Simulation summary

* Ag3PSe4 (Pmn21): r2SCAN meta-GGA average volume per atom 24.4 Å³ per atom
* Hf3N4 (Pnma): r2SCAN+rVV10 average volume per atom 11.4 Å³ per atom [observed: Hf3N4 (I-43d): volume = 10.75 Å³/atom (diffraction)]
* Fe5CoGa2 (R3m): r2SCAN meta-GGA average volume per atom 11.9 Å³ per atom
* ScZr2N3 (Immm): r2SCAN meta-GGA average volume per atom 11.8 Å³ per atom
* B2 ZrZn: r2SCAN meta-GGA average volume per atom 18.4 Å³ per atom [observed: volume = 18.56 Å³/atom (diffraction)]
* Cd5SeS4 (R3m): HSE06+D3 average volume per atom 25.1 Å³ per atom
* Hf2Ni3Al5 (Cmc21): r2SCAN meta-GGA average volume per atom 14.8 Å³ per atom
* delafossite AgInO2 (R-3m): r2SCAN+rVV10 average volume per atom 14.6 Å³ per atom [observed: volume = 14.63 Å³/atom (diffraction)]
* ZnMnTi2O6 (R3): r2SCAN+U average volume per atom 10.6 Å³ per atom
* Sm3Mg2Al (P4/mmm): r2SCAN meta-GGA average volume per atom 27.4 Å³ per atom
* V5Ge3B (P63/mcm), no spin: r2SCAN meta-GGA average volume per atom 12.6 Å³ per atom
* ZnPtTeO6 (P-31c): r2SCAN+rVV10 average volume per atom 11.2 Å³ per atom